Calculated properties

TiSiSb in P4/nmm by DFT-LDA (remark: doubtful: it includes the strain energy of another functional's geometry) => E_form -0.56 eV atom⁻¹
Zr2CuPdAl2 in C2/m by r²SCAN => length of lattice vector a 8.934 angstrom, b 5.276 angstrom, c-axis lattice parameter 5.248 angstrom, D_calc 6.724 g/cm^3, mean nearest-neighbour distance 2.736 angstrom, angle between the a and c axes of the conventional cell 125.8 deg
HfZrPtTeS5 in Cm by HSE (remark: doubtful: it includes the strain energy of another functional's geometry) => E_form -1.17 eV atom⁻¹
ordered Ga0.5Al0.5Sb in P21/m by r²SCAN => D_calc 4.780 g/cm^3, mean nearest-neighbour distance 2.594 angstrom, length of lattice vector a 7.555 angstrom, b 4.369 angstrom, c-axis lattice parameter 7.590 angstrom, angle between the a and c axes of the conventional cell 109.3 deg
Ag2Zn3Al3 in R32 by HSE => E_form -0.02 eV atom⁻¹
BaZnGa2Si in I-4m2 by SevenNet-0 (machine-learned potential) => polycrystalline shear modulus in the Voigt-Reuss-Hill approximation 9.37 GPa, Hill-averaged Young's modulus 26.35 GPa, elastic modulus C11 57.53 GPa, elastic modulus C12 42.66 GPa, elastic modulus C13 39.02 GPa, elastic modulus C33 61.94 GPa
K3Ta2NbO9 in P-3m1 by MACE-MPA-0 (machine-learned potential) => E_form -2.74 eV atom⁻¹
Pd3Cd in Pm-3m by PET-MAD-S 1.6 (machine-learned potential) => min. optical phonon freq. at Γ (imag. as negative) 132.2 1/cm
Mo3Nb3Pt2 in R32 by TM => E_form -0.27 eV atom⁻¹
plumbic chloride (PbCl4) in I-42m by sX-LDA => theoretical band gap Eg 2.67 eV
AgSnSb2 in Cmmm by GGA-PBEsol => theoretical band gap Eg 0.00 eV
Y4Zr in I4/m by HISS => theoretical band gap Eg 0.00 eV
La2ScGe2 in Immm by mBEEF => atomic volume 26.2 Å³ per atom
ordered Sc0.5In0.5N in R3m, +1.5% uniaxial deformation along [0001] by PBEsol+SOC => theoretical minimum vertical band gap 1.221 eV
ordered Hf0.5Zr0.5Au in P4mm by GGA-PBEsol => ΘD (elastic) 267.8 K
Ag2Zn2AlGaSe6 in P1 by r2SCAN50 => theoretical band gap Eg 3.99 eV
strontium carbonate (SrCO3) in Imm2 by WC => CBM effective mass 0.60 mₑ
Zr6CN5 in P-3m1 by PET-OMat-S (machine-learned potential) => E_form -1.68 eV atom⁻¹
InGa3Al2P2As4 in P1 by DFT-LDA => E_form -0.38 eV atom⁻¹
CdI2-type SiS2 in P-3m1, -1% uniaxial strain along [11-20] by HSE06+D3 => min. optical phonon freq. at Γ (imag. as negative) 241.4 1/cm
Ga2AlP2As in P-3m1, lattice fixed to that of In2AlP2As by HSE (remark: without LO-TO splitting) => highest optical phonon frequency at Γ 242 1/cm
NbRhCo2 in P4/mmm by PET-OMAD-S (machine-learned potential) => elastic modulus C44 175.1 GPa, νH 0.250, vL (polycrystal) 6.272 km/s, transverse elastic wave velocity in the polycrystal 3.622 km/s, ΘD (elastic) 515.7 K
RhAu in P4/mmm by LDA+SOC (remark: doubtful: it includes the strain energy of another functional's geometry) => alloy formation energy referenced to the Fm-3m phases of gold and rhodium 224.2 meV/atom
wurtzite CdS in P63mc, -1.5% uniaxial strain along [1-100], other dimensions held by PET-OMat-S (machine-learned potential) => strain-induced change in total energy 1.427 meV/atom, uniaxial stress (tension positive) -1.175 GPa
PtAu2 in C2/m, -1.2% uniaxial strain along [100] by AM05 => theoretical band gap Eg 0.00 eV
BaSiN2 in Cmce by MS-PBEl => theoretical band gap Eg 3.32 eV; vs expt.: optical gap = 4.1 eV (roughly, at an unstated temperature)
Mg2NF in I41/amd, at 10 GPa by PET-OMat-S+D3(BJ) (machine-learned potential) => atomic volume 10.0 Å³ per atom; vs expt.: Mg2NF (I41/amd) at ambient pressure: volume = 11.00 Å³/atom (diffraction)
costibite cobalt antimony sulfide in Pmn21 by GAM => E_form 0.07 eV atom⁻¹
CaAuAg in Imm2 by OFR2 => near-Fermi-level density of states (DOS, window half-width ≈ 0.2 eV) 0.341 states/eV per atom
La2YCd in P4/mmm by HSE => elastic modulus C33 61.86 GPa, elastic modulus C44 27.35 GPa, νH 0.230, vL (polycrystal) 3.315 km/s, transverse elastic wave velocity in the polycrystal 1.964 km/s, ΘD (elastic) 203.6 K
KRbTeSe in P3m1 by GGA-PBEsol (remark: doubtful: the gap is so narrow that the bands may be inverted) => directionally averaged hole effective mass (harmonic mean) 1.155 mₑ
Mg4Te3S in P-43m by GGA-PBEsol => transverse elastic wave velocity in the polycrystal 1.909 km/s, ΘD (elastic) 205.2 K